DFT results

When B2 Cs1 Ta8 Te8 (P4/m, no. 83) is calculated with DFT-r2SCAN, the formation energy ΔE_cp relative to the most competing phases is -23 meV/atom and the DOS at the Fermi level is 0.43 per eV per atom. When tellurium trioxide (Cmcm, no. 63) is calculated with DFT-HSE06, the computed energy gap is 2.8 eV. In the lab, TeO3 (VF3-type rhombohedral (phase I, beta-TeO3), R-3c) shows a band gap of 3.25 eV (powder). We ran G0W0 with spin-orbit coupling on Ca2MgCdAs2Te (R3m) and found that its computed energy gap is 1.9 eV. When RbKSc18Zr8O4 (Pmm2) is calculated with DFT-r2SCAN (remark: the magnetic order is undecided), the largest atom-resolved magnetic moment is 0.50 μB, the μ_0M_s is 0.10 T, the magnitude of the spin polarization at the Fermi level is 17 % and the ferromagnetic stabilization energy relative to the lowest competing magnetic order is 0.0 meV per magnetic atom. We ran the study of doping limits (r2SCAN+rVV10, against HSE06's band edges) on Ga2 Se4 Zr1 (P3m1, no. 156) and found that its CBM energy minus n-type Fermi-level pinning energy is -2.36 eV. When K3Li5Bi2 (P-3m1) is calculated with r2SCAN+rVV10, the formation energy is -0.4 eV/atom. When La1 P1 Pd1 Rh1 (Cmcm, no. 63) is calculated with DFT-r2SCAN, the volume is 19 Å3/atom. We ran r2SCAN+rVV10 on Hg1 P1 Sb1 (P3m1, no. 156) and found that its formation energy is 0.1 eV/atom. When Al1 Cu1 Li1 Mg1 (Cm, no. 8) is calculated with DFT-r2SCAN, the net magnetization is 0.0 μB/atom. When Bi1 F3 In2 O3 (Pbcm, no. 57) is calculated with r2SCAN+rVV10, the volume is 13 Å3/atom. We ran r2SCAN+rVV10 on an Al1 As1 Ga5 Sb5(100) slab (Pmm2, no. 25) and found that its surface energy σ is 0.7 J m-2. We ran DFT-r2SCAN on Zn6Sc5N9 (R-3m) and found that its formation energy is -1.1 eV/atom. We ran DFT-r2SCAN on SrLa3Hf2Ru2O12 (P1) and found that its volume is 13 Å3/atom. We ran DFT-r2SCAN on the (0001) surface of Li4Ca4Si2S5 (P-3m1) and found that its surface energy σ is 0.4 J m-2. We ran DFT-r2SCAN on GdZn7TiV15O48 (P1) and found that its formation energy is -2.4 eV/atom. When scheelite-type cerium(IV) germanate is calculated with DFT-r2SCAN, the incompressibility is 177 GPa.